When Sc2CoNi5B4 (space group #65) is calculated with hybrid DFT (HSE06), the calculated band gap is 0.0 eV.

When InGaAl4P2As4 (space group #8) ((100)-plane biaxial strain: +3%, cell clamped out of plane) is calculated with LC-ωPBE, the calculated band gap is 6.4 eV.

We ran hybrid DFT (HSE06) on ordered Ga0.4Al0.6P (space group #119) (in the unit cell of Ga2Al3As5) and found that its calculated band gap is 2.3 eV.

We ran DFT (r2SCAN) on Nb3Al5As (space group #5) and found that its calculated band gap is 0.0 eV.

When BeGaAlTe4 (space group I-4) (+0.8% biaxial strain in the (001) plane) is calculated with hybrid DFT (HSE06), the calculated band gap is 1.8 eV.

We ran HSEsol+SOC on Ni3Sn (space group #194) and found that its calculated band gap is 0.0 eV. Experiment gives it a band gap of 0 eV (a metal, no gap).

We ran HISS+SOC on ordered SrS0.5Se0.5 (space group #166) and found that its calculated band gap is 3.4 eV.

We ran HISS on HfRuI6 (space group #162) (under biaxial strain of -0.75% in the (0001) plane) and found that its calculated band gap is 2.9 eV.